Calculated properties

According to r²SCAN, ordered Ta0.5Nb0.5C (P-6m2) (at 10 GPa) has a density of electronic states g(E) within roughly 0.2 eV on either side of the Fermi level of 0.344 states/eV per atom and a mean Fermi velocity ⟨vF⟩ of 4.860 10⁵ m/s.
According to PBEsol, Cu12Si5 (R32) has a volume of 12.1 Å^3/atom.
According to PBEsol, ZrSnSi2O8 (I-4) (-1.5% biaxial strain in the (001) plane) (remark: doubtful) has a directional harmonic mean hole mass ⟨1/mh*⟩⁻¹ of 1.544 m₀.
According to PBEsol, CsBaP (F-43m) has a bulk modulus B0 of 22 GPa.
At the LDA level, Mg2Sc2Au (I4/mmm) shows a density of electronic states g(E) within roughly 0.2 eV on either side of the Fermi level of 1.003 states/eV per atom, a Hill-averaged shear modulus GH of 35.56 GPa, a polycrystalline Young's modulus (Hill) of 91.27 GPa, an elastic stiffness coefficient c11 of 108.3 GPa, an elastic stiffness coefficient c12 of 53.78 GPa and an elastic stiffness coefficient c13 of 58.79 GPa.
At the PET-MAD-S 1.6 (machine-learned potential) level, Rh4Zn3Sn (I4/mmm) shows a volume of 14.1 Å^3/atom.
At the PBEsol+D3(BJ) level, C4H4O2 (P21) (at 2 GPa) (remark: doubtful) shows a directional harmonic mean hole mass ⟨1/mh*⟩⁻¹ of 2.634 m₀.
According to HSE06, Co2Ag (I4/mcm) (in the Co2Cu lattice) has a computed energy gap of 0.00 eV.
At the PBEsol level, ScCoGeC (Pmc21) shows a density of electronic states g(E) within roughly 0.4 eV on either side of the Fermi level of 0.571 states/eV per atom.
At the SevenNet-l3i5 (machine-learned potential) level, MgY2Ni4Si3 (P-4m2) (+1.5% biaxial strain in the (110) plane) shows a volume of 15.8 Å^3/atom.
At the HSE06 level, U3Si (I4/mcm) shows a ΔHf of -0.29 eV atom⁻¹. As measured, it has a formation enthalpy of -105 kJ/mol (at 298 K, by calorimetry).
According to r2SCAN+D3(BJ), W2S3Se (R3m) (R3m order with 20% unlike pairs) has a ΔHf of -0.89 eV atom⁻¹.